PBE+D3(BJ) run on MoSeTe (No. 186) finished: theoretical lowest direct bandgap = 1.300 eV
PBE+D3(BJ) run on Mo2SSe3 (P-6m2), -1.5% biaxial strain in the (0001) plane finished: unit-cell edge length a = 3.196 angstrom, unit-cell edge length c = 25.28 angstrom, ρ_calc = 6.844 g cm⁻³, ⟨dNN⟩ = 2.477 angstrom, distance from selenium to the closest atom in its first coordination shell = 2.513 angstrom, d_max from Se to its first coordination shell = 2.520 angstrom
DFT-PBEsol run on TaNb7C4N4 (C2), +1.6% biaxial strain in the (001) plane finished: mean atomic volume = 11 Å³ per atom
DFT-PBE run on Sb2O3 (Pccn) finished: mean atomic volume = 18 Å³ per atom; vs lab value: volume = 16.56 Å³/atom (diffraction)
DFT-PBE run on SiV (No. 216) finished: mean atomic volume = 21 Å³ per atom
DFT-PBE run on O₄ScTa (No. 65) finished: hole conductivity effective mass (directional harmonic mean) = 2.227 m₀, modulus of rigidity (Hill average) = 93.20 GPa, VRH Young's modulus = 239.8 GPa
MACE-MPA-0 (machine-learned potential) run on AgSbSSe (R3m) finished: C11 = 43.80 GPa, C12 = 49.28 GPa, C13 = 13.89 GPa, C33 = 29.64 GPa, C44 = 1.55 GPa
PET-OMat-S (machine-learned potential) run on MoN₂Ru (No. 166), at a pressure of 4 GPa finished: mean atomic volume = 10 Å³ per atom
DFT-PBE run on SrCa2Fe6As6 (C2/m) finished: highest spin magnetic moment among all atomic sites = 0.000 μB
DFT (LDA) run on NbS₃TeW (No. 156) (remark: doubtful: it includes the strain energy of another functional's geometry) finished: enthalpy of formation = -0.9 eV/atom
DFT-PBE run on NiPd (No. 166) finished: mean atomic volume = 13 Å³ per atom
DFT-PBE run on N₂TiVW₂ (No. 20), -3% isotropic strain within the (001) plane finished: electronic density of states near the Fermi level (within about 0.4 eV) = 0.436 states/eV per atom, E_strain = 37.09 meV per atom, ⟨σ∥⟩ (tension positive) = -17.59 GPa